DFT results

Co3N in No. 187 / PET-OMat-S (machine-learned potential) / average volume per atom: 9.6 A^3/atom
YPd2Al in P63/mmc, at 12 GPa / optB86b-vdW / average volume per atom: 17.0 A^3/atom
rutile MoO2 in P42/mnm / DFT (PBEsol) (remark: without LO-TO splitting) / highest Γ-point phonon frequency: 618 1/cm; vs observed: MoO2 (monoclinic, P21/c): highest zone-centre phonon = 740 cm⁻¹ (film, Raman spectroscopy)
LiPd2H in No. 227 / DFT (PBEsol) / lowest Γ-point phonon frequency excluding acoustic modes (imaginary reported as negative): -38.56 1/cm
Rb2CdGeS4 in I-4 / HSE06 hybrid DFT / calculated smallest valence-to-conduction band gap at the same k-point: 3.292 eV / directionally averaged hole effective mass (harmonic mean): 1.320 m0 / G_Hill: 8.83 GPa / Young's modulus E in the Hill approximation: 23.91 GPa / elastic constant C11: 60.68 GPa / elastic constant C12: 22.17 GPa
Rb2AuF in No. 166 / r2SCAN meta-GGA / conduction-band effective mass: 0.46 m0
Sr4SeS5 in Cm / OFR2 / directionally averaged hole effective mass (harmonic mean): 0.509 m0
IrSn2 in Fm-3m / MACE-MPA-0 (machine-learned potential) / average volume per atom: 21.8 A^3/atom; vs observed: volume = 21.22 Å³/atom (diffraction)